Calculated properties

crystal  space group  case  functional  remark  calculated direct band gap [eV]  measured
ZnS  P3m1  -3.6% uniaxial strain along [0001], other dimensions held  DFT (PBEsol)  -  2.138  unstrained ZnS (β, F-43m): band gap = 3.6 eV (0 K)
α-Na2MoO4  -  -  LAK  -  4.855  optical gap = 4.57 eV (absorption edge from [F(R)hv]^2 plot, UV-Vis diffuse reflectance)
rutile TiO2  -  +2.4% [001] uniaxial strain  HSEsol  -  3.217  unstrained TiO2 (rutile, P42/mnm): smallest direct gap = 3.2 eV
CdTe  -  (111) in-plane biaxial strain of +3%  hybrid DFT (HSE06)  -  1.149  unstrained CdTe (β, F-43m): band gap = 1.44 eV (300 K)
orthorhombic SnSiO4  Cmmm  -3% biaxial (001) strain at constant perpendicular cell length  r2SCANh  -  4.687  -
CdF2  -  ultrathin sheet, uniaxial Δa/a0 = +1.6%, with a the shortest lattice vector  DFT (PBE)  -  3.807  -
tetragonal BaZrO2Cl2  P4mm  P = 8 GPa  HSE06@PBE  -  3.987  -
orthorhombic KLaHf2O6  Amm2  -  DFT (PBE)  -  3.905  -
trigonal Ga4Te3Se  P3m1  +2.25% biaxial (0001) strain at constant perpendicular cell length  PBE+D3(BJ)  -  0.299  -
marcasite FeS2  Pnnm  -0.8% uniaxial strain along [001]  DFT (r2SCAN)  -  1.657  -
orthorhombic LaScO3  -  -  DFT (PBEsol)  -  3.928  band gap = 6.0 eV (onset of optical conductivity)
trigonal WMoTe4  P-3m1  (0001) in-plane biaxial strain of -0.8%  DFT (PBEsol)  -  0.977  -
orthorhombic Ta3VO10  Amm2  [001]–[100] shear strain: +4.5%  HSE03  -  3.086  -
Cs2Sn2Cl3Br3  P-4m2  +3.6% uniaxial strain along [100]  HSE06@PBE  -  1.371  unstrained CsSnCl1.5Br1.5 (alloy, Pm-3m): band gap = 2.26 eV (diffuse reflectance)
tetragonal BaSrOSe  P4/mmm  P = 4 GPa  vdW-DF-C09  -  1.699  -
trigonal BaZn2CTe  P3m1  -  HSEsol  -  0.711  -
cubic Ba3WS6  Fm-3m  -  HSEsol  -  0.660  -
Pb3SSe2  Immm  -  hybrid DFT (HSE06)  -  0.873  -
cubic C  Fd-3m  (111) in-plane biaxial strain of +1.5%  DFT (PBE)  -  5.333  unstrained C (diamond, Fd-3m): smallest direct gap = 7.35 eV
rhombohedral SnGeSi8  R3m  (0001) in-plane biaxial strain of +1.5%  hybrid DFT (HSE06)  -  0.856  -
hexagonal Sn6SiO8  P6_3mc  -  r2SCAN0  -  3.610  -
monoclinic GaInO3  Cm  -  r2SCAN+D3(BJ)  -  2.181  GaInO3 (β-Ga2O3 type, C2/m): band gap = 3.3 eV (approximate)
rhombohedral Mg2HgZnTe4  R3m  -  PBE0  -  1.940  -
cubic GeS  Fm-3m  -  rVV10  doubtful: the k-points may have missed a band edge, or a crossing of bands  0.370  GeS (Pnma): smallest direct gap = 1.6 eV (single crystal, room-temperature absorption)
rhombohedral Ru4Ge3Si  R3  -  DFT (r2SCAN)  -  0.324  -
Pb2MgF6  P-3m1  -  HSE06@PBE  -  6.150  -
wurtzite AlSb  P63mc  -0.5% biaxial strain in the (11-20) plane  r2SCAN+D4  -  1.367  unstrained AlSb (cubic): smallest direct gap = 2.3 eV (4.2 K, at the Γ point)
monoclinic YScSi2O7  C2  -  DFT (PBE)  -  5.046  -
monoclinic YIn2Al2N5  Cm  -  DFT (PBE)  -  1.312  -
bixbyite Ga2O3  -  P = 20 GPa  PBE+D3(BJ)  -  3.111  Ga2O3 (β, C2/m) at ambient pressure: smallest direct gap = 4.9 eV (ARPES)
tetragonal SnCdO2  P4mm  -  HSE06@PBE  -  1.506  -
tetragonal K2Na2OI2  I4/mmm  P = 2 GPa  r2SCAN+D3(BJ)  -  2.091  -